{"compound": "trigonal CsMnFeO₆", "space_group": "P3̄1c, #163", "method": "PET-OMat-S (machine-learned potential)", "remark": "not the ground state", "transverse speed of sound in a polycrystal [km/s]": 2.003, "elastic Debye temperature [K]": 263.9}
{"compound": "ScAgAlSn", "space_group": "Pmmm", "method": "HSE12s", "transverse speed of sound in a polycrystal [km/s]": 2.670, "elastic Debye temperature [K]": 327.8}
{"compound": "orthorhombic Ti₃NbSi₂", "space_group": "Cmcm, #63", "method": "PET-OMat-S (machine-learned potential)", "transverse speed of sound in a polycrystal [km/s]": 4.255, "elastic Debye temperature [K]": 559.9}
{"compound": "tetragonal Hf₂CoIr₂NiAl₂", "space_group": "P4̄m2, #115", "method": "r2SCAN", "transverse speed of sound in a polycrystal [km/s]": 2.404, "elastic Debye temperature [K]": 326.8}
{"compound": "orthorhombic ordered Ba₀.₂₅Ca₀.₇₅Se", "space_group": "Imma, #74", "method": "PET-OMAD-S (machine-learned potential)", "transverse speed of sound in a polycrystal [km/s]": 2.567, "elastic Debye temperature [K]": 278.9}
{"compound": "monoclinic Y₂Si₂Se₇", "space_group": "C2/m, #12", "method": "r2SCAN", "transverse speed of sound in a polycrystal [km/s]": 2.212, "elastic Debye temperature [K]": 241.4}
{"compound": "orthorhombic NbAg₂", "space_group": "Immm, #71", "system": "in the NbPd₂ lattice", "method": "PBEsol", "transverse speed of sound in a polycrystal [km/s]": 2.447, "elastic Debye temperature [K]": 331.4}
{"compound": "orthorhombic Ba₂TiO₃H", "space_group": "Immm, #71", "method": "HSE06", "transverse speed of sound in a polycrystal [km/s]": 2.906, "elastic Debye temperature [K]": 388.9}
{"compound": "PbZn2O3", "space_group": "Immm", "method": "HSEsol", "transverse speed of sound in a polycrystal [km/s]": 2.491, "elastic Debye temperature [K]": 361.2}
{"compound": "orthorhombic LiNaBi₂Te₄", "space_group": "Imma, #74", "system": "Imma chemical order, 62% hetero-pairs", "method": "SevenNet-l3i5 (machine-learned potential)", "transverse speed of sound in a polycrystal [km/s]": 1.502, "elastic Debye temperature [K]": 158.3}
{"compound": "monoclinic ordered Mg₀.₅Cd₀.₅B₂", "space_group": "Cm, #8", "method": "PET-MAD-S 1.6 (machine-learned potential)", "transverse speed of sound in a polycrystal [km/s]": 4.148, "elastic Debye temperature [K]": 632.5}
{"compound": "trigonal Co₃CuAl₄", "space_group": "P3m1, #156", "method": "r2SCAN+rVV10", "transverse speed of sound in a polycrystal [km/s]": 3.079, "elastic Debye temperature [K]": 437.6}
{"compound": "V6NiP", "space_group": "P3", "method": "PET-OMat-S (machine-learned potential)", "transverse speed of sound in a polycrystal [km/s]": 3.839, "elastic Debye temperature [K]": 548.0}
{"compound": "tetragonal Ta₈Ni₃Pt", "space_group": "I4/m, #87", "method": "PET-OMat-S (machine-learned potential)", "transverse speed of sound in a polycrystal [km/s]": 2.250, "elastic Debye temperature [K]": 297.2}
{"compound": "tetragonal Eu₂InBi₅", "space_group": "I4/mmm, #139", "method": "r2SCAN", "remark": "not the ground state", "transverse speed of sound in a polycrystal [km/s]": 1.118, "elastic Debye temperature [K]": 120.1}
{"compound": "orthorhombic Al₄N₃P", "space_group": "Amm2, #38", "method": "r2SCAN", "transverse speed of sound in a polycrystal [km/s]": 5.497, "elastic Debye temperature [K]": 781.5}
{"compound": "orthorhombic SrAgAs", "space_group": "Immm, #71", "method": "HSE06", "transverse speed of sound in a polycrystal [km/s]": 2.250, "elastic Debye temperature [K]": 252.7, "lab value": "SrAgAs (P63/mmc): Debye temperature 220 K (single crystal, calorimetric, low-temperature Cp/T fit with T^3 and T^5 terms)"}
{"compound": "HfZrSn2As2", "space_group": "I-4m2", "method": "SevenNet-l3i5 (machine-learned potential)", "transverse speed of sound in a polycrystal [km/s]": 1.825, "elastic Debye temperature [K]": 222.1}
{"compound": "trigonal RbLiPtF₆", "space_group": "P3̄1c, #163", "method": "PBEsol", "transverse speed of sound in a polycrystal [km/s]": 1.597, "elastic Debye temperature [K]": 208.7}
{"compound": "orthorhombic ordered Ga₀.₂Al₀.₈N", "space_group": "Imm2, #44", "method": "PBEsol", "transverse speed of sound in a polycrystal [km/s]": 5.494, "elastic Debye temperature [K]": 825.7}
{"compound": "orthorhombic Cu₂CdGeS₂Te₂", "space_group": "Ama2, #40", "method": "PET-OMat-S (machine-learned potential)", "transverse speed of sound in a polycrystal [km/s]": 1.961, "elastic Debye temperature [K]": 224.8}
{"compound": "NaAg3HfS4", "space_group": "Ima2", "method": "PET-MAD-S 1.6 (machine-learned potential)", "transverse speed of sound in a polycrystal [km/s]": 1.548, "elastic Debye temperature [K]": 177.9}
{"compound": "tetragonal LuFe₂CoC", "space_group": "P4/mmm, #123", "system": "in the ScFe₂CoC lattice", "method": "PBEsol", "transverse speed of sound in a polycrystal [km/s]": 3.573, "elastic Debye temperature [K]": 537.6}
{"compound": "triclinic CdSnAsP", "space_group": "P1, #1", "method": "PET-OMat-S (machine-learned potential)", "transverse speed of sound in a polycrystal [km/s]": 2.223, "elastic Debye temperature [K]": 243.4}
{"compound": "orthorhombic GaAlPSb", "space_group": "Pmc2₁, #26", "method": "SG4", "transverse speed of sound in a polycrystal [km/s]": 2.862, "elastic Debye temperature [K]": 328.7}
{"compound": "Rb3SiTe3", "space_group": "C2/m", "method": "r2SCAN", "transverse speed of sound in a polycrystal [km/s]": 1.515, "elastic Debye temperature [K]": 144.4}
{"compound": "MnFe2Co4Ni2", "space_group": "P3m1", "method": "PBEsol", "remark": "doubtful", "transverse speed of sound in a polycrystal [km/s]": 3.205, "elastic Debye temperature [K]": 488.2}
{"compound": "monoclinic Cd₄ZnSeTe₄", "space_group": "Cm, #8", "method": "r2SCAN", "transverse speed of sound in a polycrystal [km/s]": 1.684, "elastic Debye temperature [K]": 176.4}
{"compound": "WS2", "space_group": "Pa-3", "method": "r2SCAN+rVV10", "transverse speed of sound in a polycrystal [km/s]": 2.830, "elastic Debye temperature [K]": 367.2, "lab value": "WS2 (2M (monoclinic, 1T' layers), C2/m): Debye temperature 206.7 K (powder, calorimetric, heat capacity)"}
{"compound": "hexagonal GdPdSn", "space_group": "P6̄2m, #189", "method": "PBEsol", "transverse speed of sound in a polycrystal [km/s]": 2.174, "elastic Debye temperature [K]": 260.2}
{"compound": "Co2Ni2GeSi", "space_group": "P4mm", "system": "on the lattice of Pt2Ni2GeSi", "method": "r2SCAN", "transverse speed of sound in a polycrystal [km/s]": 2.536, "elastic Debye temperature [K]": 357.6}
{"compound": "trigonal CsLaPbF₆", "space_group": "P321, #150", "system": "P3 chemical order, 40% hetero-pairs", "method": "PET-MAD-S 1.6 (machine-learned potential)", "transverse speed of sound in a polycrystal [km/s]": 1.895, "elastic Debye temperature [K]": 243.7}